Calculated properties

At the HSE06 level, monoclinic CaRbPO4 [P21/m, no. 11] shows a calculated min. direct gap of 6.76 eV and a calculated E_gap with SO coupling of 6.76 eV.
According to HSE06, tetragonal Ta2SrTl2O7 [I4/mmm, no. 139] has a calculated min. direct gap of 3.69 eV, a calculated E_gap with SO coupling of 3.01 eV and a calculated direct band gap with SOC of 3.66 eV.
At the HSE06 level, cubic YNaCs2I6 [Fm-3m, no. 225] shows a calculated min. direct gap of 4.14 eV, a calculated E_gap with SO coupling of 3.90 eV and a calculated direct band gap with SOC of 3.90 eV. In experiments on YNaCs2I6 (P21/c), the optical gap is 3.65 eV (powder, diffuse reflectance).
According to r2SCAN, tetragonal CsGe [I41/acd, no. 142] has a calculated min. direct gap of 1.26 eV.